Simulation summary

formula; space group; system; theory; remark; result; measured
IrOsS2SbTe; Pca21, orthorhombic; without spin polarization; r2SCAN+rVV10; -; "density ρ 10.41 g/cc; crystal binding energy relative to isolated atoms 4.99 eV per atom"; -
hcp Ru; P63/mmc; -; r2SCAN; -; B_0 340 GPa; bulk modulus 321 GPa
AsN4Pa3; R-3m, rhombohedral; temperature: 1600; PET-MAD corrected by r2SCAN; -; max(α_a, α_b, α_c) − min(α_a, α_b, α_c) for 300–1600 K (MD, DFT-corrected potential) 0.8 ppm/°C; -
O45Sr17Ti14; Amm2, orthorhombic; -; r2SCAN+U; -; relative area of the most exposed facet family in the Wulff construction 61 %; -
O2V; Pbca, orthorhombic; -; r2SCAN; -; "density ρ 4.46 g/cc; crystal binding energy relative to isolated atoms 6.06 eV per atom"; O2V (P21/c): density 4.65 g/cm³ (specific gravity), cohesive energy 5.96 eV per atom (heats of formation)
Si6Ta2Ti; Cmcm, orthorhombic; -; r2SCAN+rVV10; -; "density ρ 7.32 g/cc; formation energy ΔE_cp relative to the most competing phases 150 meV/atom; crystal binding energy relative to isolated atoms 5.98 eV per atom; electronic density of states at the Fermi level N(E_F) 0.43 per eV per atom"; -
Co4PtB3; I4/mcm; (101) surface; r2SCAN; perhaps lowered by a distortion; specific surface energy 1.84 J/m^2; -
RuPd7; P63/mmc; -; r2SCAN; -; formation enthalpy 0.09 eV per atom; -
CsUO3; Pm-3m; -; r2SCAN; -; "shear modulus μ 77 GPa; Young's modulus (Y) 195 GPa"; -
Al4BaLa12Mn3S28; P3, trigonal; (02-21) facet; r2SCAN; may be polar; specific surface energy 0.67 J/m^2; -
Cl2CsCu; I4/mcm, tetragonal; -; r2SCAN; -; mean atomic volume 33.1 Å3/atom; -
ordered NiGe0.4Si0.6; P21/c, monoclinic; -; r2SCAN; -; "shear modulus μ 79 GPa; Young's modulus (Y) 204 GPa"; -